Simulation summary

Q: What does LDA give for InGa2N3 (I-4m2)?
A: The cell volume per atom is 12.5 Å3/atom.

Task: estimate the PBEsol result for Zr$_{2}$VAuN (P4/mmm, tetragonal).
Answer: cell volume per atom 15.4 Å3/atom

Q: What does PBEsol give for Ti$_{2}$Ge (I4/mcm, tetragonal)?
A: The cell volume per atom is 15.8 Å3/atom.

Q: What does WC give for KNCO (R3m, rhombohedral)?
A: The cell volume per atom is 19.9 Å3/atom.

Q: What does HSE06 give for Sc3CoAl3Sn2 (P-62m)?
A: The cell volume per atom is 18.9 Å3/atom.

Q: What does optB88-vdW give for hexagonal-diamond Ge (P6$_{3}$/mmc, hexagonal) (-1.2% biaxial strain in the (11-20) plane)?
A: The cell volume per atom is 23.8 Å3/atom.
When unstrained Ge (Fd-3m) is measured, the volume is 22.63 Å³/atom (diffraction).

Q: What does LDA give for MgAgSn$_{2}$ (P4/mmm, tetragonal)?
A: The cell volume per atom is 21.3 Å3/atom.

Q: What does SevenNet-0 (machine-learned potential) give for TiTa$_{5}$C$_{3}$ (R3, rhombohedral)?
A: The cell volume per atom is 13.9 Å3/atom.